Simulation summary

NaBiO2 [No. 99], at 2.5 GPa by DFT-PBE → lattice parameter a 4.118 Å, unit-cell parameter c 3.601 Å, mass density 7.178 g cm⁻³, mean NN distance 2.245 Å, min. Na–1NN distance 2.285 Å, first-shell Na bond distance (max.) 2.285 Å
indium(III) arsenate [No. 152] by HSE06@PBE → computed lowest direct band-gap energy E_dir 4.368 eV
TiPdSi2 [No. 31] by DFT-PBE (remark: doubtful: it includes the strain energy of another functional's geometry) → E_form -0.50 eV atom⁻¹
TaWS3Se, atomically thin sheet, +1% uniaxial strain in its plane, at right angles to a shortest lattice vector by DFT-PBEsol → in-plane strain perpendicular to the loading direction -0.244 %
CoPtPd2Ni4 [No. 99] by DFT-PBEsol → atomic volume 12.1 Å^3/atom
HfZr2TiO8 [No. 21], +1.6% uniaxial strain along [001], other dimensions held by DFT-r2SCAN → lowest ω_opt(Γ) (< 0 if imaginary) 108.8 1/cm
yttrium orthoaluminate [No. 155] by MACE-MPA-0 (machine-learned potential) → Hill shear modulus 75.18 GPa, E_VRH 197.1 GPa, elastic stiffness constant C11 305.6 GPa, elastic stiffness constant C12 140.6 GPa, elastic stiffness constant C13 114.0 GPa, elastic stiffness constant C33 234.0 GPa
15R-silicon carbide [No. 160], +2.4% biaxial strain in the (0001) plane by revTPSS → computed lowest direct band-gap energy E_dir 3.062 eV; vs observed: unstrained SiC (cubic, F-43m): smallest direct gap = 6.0 eV (300 K)
PbSi3CGe3 [No. 8] by DFT-PBEsol → E_form 0.26 eV atom⁻¹
PrMnO2S [No. 123] by DFT-PBE → E_form -1.86 eV atom⁻¹
NaAgSe [Pmmm], at 15 GPa by PBEsol+D3(BJ) → DOS within ~0.2 eV of EF 0.269 states/eV per atom
MgCd2Zn2Te5 [No. 160] by PBE+D3(BJ) → conduction-band effective mass 0.07 m_0
ScAl3N4 [No. 221] by DFT-r2SCAN → E_form -1.45 eV atom⁻¹
Pb2GaNbO6 [No. 38] by DFT-PBE → computed band gap 1.94 eV
Ag6MnFe2O6 [C2/c] by PBE+U → E_form -0.81 eV atom⁻¹
CrZrCN [No. 123], on the lattice of VZrCN by DFT-PBEsol → mean NN distance 2.155 Å, mean Cr-site bond distance (CN = 6) 2.202 Å
VMoS2Se2 [P-6m2] by DFT (LDA) → magnetic moment 0.07 μB/atom
β′-TiNi2Al by vdW-DF-C09 → DOS within ~0.2 eV of EF 0.854 states/eV per atom, ⟨vF⟩ 3.121 10⁵ m/s
FeMnB [No. 46] by PET-OMat-S (machine-learned potential) → bulk modulus B0 166 GPa
Mg2ZnO3 [No. 164], -1% biaxial strain in the (0001) plane by DFT-PBEsol → εs 10.4
Ba2HgH6 [No. 139] by PET-OMAD-S (machine-learned potential) → bulk modulus B0 34 GPa
SnGeC2 [No. 8], +1% biaxial strain in the (001) plane, other dimensions held by optB88-vdW → computed band gap 1.74 eV
HfTiFe2H2 [No. 38], +1.6% biaxial strain in the (001) plane by DFT-PBE → DOS within ~0.2 eV of EF 0.784 states/eV per atom, spin polarization around the Fermi energy -5.03 %, strain energy 4.631 meV/atom, average of the two in-plane principal stresses (tension taken as positive) 4.351 GPa
EuCoGa4 [No. 63] by PBE+U → E_form -0.37 eV atom⁻¹
MgZn3S2Te2 [P3m1] by PET-OMAD-S (machine-learned potential) → elastic stiffness constant C44 19.96 GPa, VRH Poisson's ratio 0.317, polycrystalline longitudinal elastic wave velocity vl 4.303 km/s, polycrystalline shear wave velocity 2.228 km/s, elastic Debye temperature θD 256.1 K
AlB2-type TaB2 [P6/mmm] by LAK → atomic volume 9.3 Å^3/atom; vs observed: volume = 8.81 Å³/atom (diffraction)
Ti4H5 [No. 111], +1.5% biaxial strain in the (001) plane by DFT-PBE → atomic volume 9.2 Å^3/atom
caesium lead iodide [No. 221] by DFT-PBE → atomic volume 52.8 Å^3/atom; vs observed: CsPbI3 (Pnma): volume = 44.51 Å³/atom (295 K, diffraction)
GeZnTe2 [No. 166] by SevenNet-0 (machine-learned potential) → atomic volume 25.6 Å^3/atom
InC [No. 186] by SevenNet-0 (machine-learned potential) → lowest ω_opt(Γ) (< 0 if imaginary) 50.75 1/cm
H4PF [No. 186] by DFT (LDA) → computed band gap 6.00 eV
Ta2AsP [No. 44] by DFT-r2SCAN → first-shell As bond distance (max.) 2.613 Å